Calculated properties

1. Pt6 Si6 Zr1 (P6/mmm): DFT (PBEsol) N(E) within ~0.4 eV of E<sub>F</sub> 0.488 states/eV per atom
2. Fe2P-type BaCl<sub>2</sub>, -0.5% axial strain in the [11-20] direction: DFT (PBEsol) lattice parameter a 7.980 Å, unit-cell parameter c 4.589 Å, mass density 4.114 g/cm³, average nearest-neighbor distance 3.103 Å, distance from barium to the closest atom in its first coordination shell 3.008 Å, longest Ba–neighbour distance in the first coordination sphere 3.332 Å; vs expt.: unstrained BaCl2 (Pnma): density = 3.86 g/cm³ (anhydrous); unstrained BaCl2 (hexagonal, P-62m): a = 8.113, c = 4.675 Å
3. VNi15Si4 (P4/mmm): DFT (PBE) lattice parameter a 3.509 Å, unit-cell parameter c 17.52 Å
4. Cd1 S1 Se1 Zn1 (R3m), -0.5% (0001) biaxial strain: Stillinger-Weber (force field) elastic strain energy 0.486 meV atom⁻¹, mean in-plane stress σ<sub>∥</sub> (positive = tensile) -0.671 GPa
5. C4 Ge1 Si5 (R3m): PET-MAD-S 1.6 (machine-learned potential) V/N 13 Å³ per atom
6. Sn4Si4C5Ge3 (P3m1): rev-vdW-DF2 lattice parameter a 3.447 Å, unit-cell parameter c 26.91 Å, mass density 5.189 g/cm³, average nearest-neighbor distance 2.104 Å, distance from germanium to the closest atom in its first coordination shell 2.279 Å, longest Ge–neighbour distance in the first coordination sphere 2.743 Å
7. Mo1 Te4 W1, 2D slab: GLLB-SC m<sub>h</sub>* (harmonic average over directions) 0.536 m_e
8. Hf6O (P-31c): r2SCAN meta-GGA N(E) within ~0.4 eV of E<sub>F</sub> 0.507 states/eV per atom
9. 6R-CaGe2 (R-3m): MACE-MPA-0 (machine-learned potential) elastic stiffness coefficient c<sub>44</sub> 37.30 GPa, VRH Poisson's ratio 0.253, longitudinal sound speed in the polycrystalline material 4.772 km s⁻¹, polycrystalline shear wave velocity 2.744 km s⁻¹, Θ<sub>D</sub> (elastic) 316.0 K
10. Zn5S4Te (R3m): PET-MAD-S 1.6 (machine-learned potential) (remark: without LO-TO splitting) highest Γ-point phonon frequency 336 cm-1
11. Si1 Sn1 (P6<sub>3</sub>/mmc): DFT (PBEsol) mass density 4.548 g/cm³, average nearest-neighbor distance 2.467 Å, lattice parameter a 4.236 Å, unit-cell parameter c 13.80 Å, average of the 4 shortest interatomic distances from the Sn site 2.653 Å
12. stishovite (SiO<sub>2</sub>), -3.6% axial strain in the [110] direction: DFT (PBEsol) mean transverse normal strain 0.430 %
13. S4 Se2 Sn3 (P3m1): PET-MAD-S 1.6+D3(BJ) (machine-learned potential) Hill shear modulus 21.59 GPa, isotropic Young's modulus in the Voigt–Reuss–Hill (VRH) scheme 54.72 GPa, configurational energy relative to the ordered P-3m1 structure containing 17% unlike pairs 3.022 meV atom⁻¹, VRH Poisson's ratio 0.267
14. Mo2 S3 Se1, 2D slab, biaxial strain ε<sub>∥</sub> = -0.8%: CHGNet 0.3.0 (machine-learned potential) lowest optical phonon frequency at Γ (imaginary shown as negative) 125.2 cm-1
15. Hg4 S1 Se1 Te2 (P3m1): Stillinger-Weber (force field) V/N 30 Å³ per atom
16. Ge1 Si1 (I-4m2): DFT-LDA (remark: without LO-TO splitting) highest Γ-point phonon frequency 252 cm-1; vs expt.: Si0.5Ge0.5 (diamond-type random alloy, Fd-3m): highest zone-centre phonon = 490 cm⁻¹ (film, 300 K, Raman scattering)
17. Ga8N7As (F-43m): GFN1-xTB (tight binding) V/N 14 Å³ per atom
18. Bi (Im-3m): DFT (PBEsol) N(E) within ~0.2 eV of E<sub>F</sub> 0.643 states/eV per atom, average electron speed at the Fermi level 13.83 10⁵ m/s
19. Mo1 Se8 W3 (P-6m2): PET-OMAD-S (machine-learned potential) (remark: doubtful: it includes the strain energy of another functional's geometry) ΔE<sub>f</sub> -0.6 eV/atom
20. N1 Zr2 (P4<sub>2</sub>/mnm), +2.4% axial strain in the [001] direction: SCAN N(E) within ~0.2 eV of E<sub>F</sub> 0.473 states/eV per atom
21. alpha-ThSi2-type SrSi<sub>2</sub>, (110) in-plane biaxial strain of +3%, no out-of-plane cell relaxation: DFT (PBE) N(E) within ~0.2 eV of E<sub>F</sub> 0.338 states/eV per atom, elastic strain energy 17.24 meV atom⁻¹, mean in-plane stress σ<sub>∥</sub> (positive = tensile) 3.742 GPa
22. MgGeBr6, sheet: r2SCAN meta-GGA CBM depth below vacuum 5.4 eV
23. YPdBi (F-43m), on the lattice of YNiBi: HSE06 hybrid DFT computed band gap 0.4 eV; vs expt.: unstrained YPdBi (F-43m): band gap = 0.1 eV (4.6 K, scanning tunnelling spectroscopy)
24. Al5 Ga2 In1 N8 (P-42m): DFT-LDA computed band gap 2.4 eV
25. Al2 Mg1 O6 Si1 (P-3m1), (0001) in-plane biaxial strain of +3%, no out-of-plane cell relaxation: r2SCAN meta-GGA m<sub>h</sub>* (harmonic average over directions) 1.380 m_e
26. Cu2AsBr (P3m1), +3% uniaxial strain along [11-20]: r2SCAN meta-GGA N(E) within ~0.2 eV of E<sub>F</sub> 0.309 states/eV per atom, average electron speed at the Fermi level 5.613 10⁵ m/s
27. Ag1 Co2 Sn1 (Fm-3m): PET-OMat-S (machine-learned potential) (remark: not the ground state) bulk modulus B<sub>0</sub> 140 GPa
28. Zn4S2SeTe (Pmm2), -2% biaxial strain in the (010) plane: DFT (PBEsol) (remark: doubtful) m<sub>h</sub>* (harmonic average over directions) 0.276 m_e
29. S7 Se1 Zn8 (Pm), +1.5% axial strain in the [010] direction: DFT (PBE) elastic strain energy 1.025 meV atom⁻¹, axial stress under uniaxial loading (tensile positive) 1.176 GPa
30. O2 Se1 Sr1 Zr1 (P4/mmm): DFT (PBEsol) V/N 19 Å³ per atom
31. CuF (I4/mmm): HSE06 hybrid DFT max. atomic spin moment m<sub>s</sub> 0.001 μ_B
32. Al1 Ga1 In2 O6 (R3), +1.6% (0001) biaxial strain: PBE0@PBE computed minimum direct band gap 4.138 eV